Al4ZrC4 (P-3m1) (+2% uniaxial strain along [1-100]) was studied in DFT-PBE, where its volume equals 12 Å³/atom. Within DFT-PBEsol, orthorhombic Ti5V3Si8 (Cmmm, No. 65) (+2% axial strain in the [001] direction) is found to have a theoretical band gap of 0.0 eV. Within PBE+D3(BJ), monoclinic ordered WS1.2Se0.8 (Cm, No. 8) ((001) in-plane biaxial strain of -2.4%, no out-of-plane cell relaxation) is found to have a theoretical smallest direct gap of 1.311 eV. cubic YZn2 (Fd-3m, No. 227) was studied in DFT-PBEsol, where its Poisson's ratio (Hill average) equals 0.270, its longitudinal speed of sound in a polycrystal equals 4.488 km/s, its transverse speed of sound in a polycrystal equals 2.518 km/s and its elastic Debye temperature equals 316.8 K. Zn2SSe (P3m1) (+2% biaxial strain in the (0001) plane) was studied in HSE06@PBE, where its theoretical smallest direct gap equals 2.531 eV. rhombohedral PdCo3GeSi3 (R3, No. 146) was studied in PET-OMat-S (machine-learned potential), where its elastic constant C44 equals 70.02 GPa, its Poisson's ratio (Hill average) equals 0.325, its longitudinal speed of sound in a polycrystal equals 6.061 km/s, its transverse speed of sound in a polycrystal equals 3.085 km/s and its elastic Debye temperature equals 448.2 K. Within DFT-PBEsol, fluorite-type NiSi2 (-1.5% axial strain in the [001] direction) is found to have a volume of 13 Å³/atom. In the lab, unstrained NiSi2 (Fm-3m) shows a volume of 13.17 Å³/atom (diffraction). Within DFT-PBEsol, monoclinic ordered Hf0.5Ti0.5SSe (C2, No. 5) (at the lattice parameters of HfSnS2Se2) is found to have a static permittivity of 9. monoclinic ordered Ga0.25In0.75N (Pm, No. 6) was studied in PET-OMAD-S (machine-learned potential), where its volume equals 14 Å³/atom. monoclinic AgLiH2O2 (Pm, No. 6) (at a pressure of 4 GPa) was studied in PET-OMat-S (machine-learned potential), where its volume equals 10 Å³/atom. Within SevenNet-0 (machine-learned potential), marcasite-type RuAs2 (Pnnm, No. 58) is found to have a volume of 17 Å³/atom. Measurements on it find a volume of 16.61 Å³/atom (diffraction). Within DFT-PBE, Al2SnO5 (P-1) (-1.6% biaxial strain in the (001) plane) (remark: doubtful) is found to have a longest distance from O to its first shell of neighbours of 1.996 Å.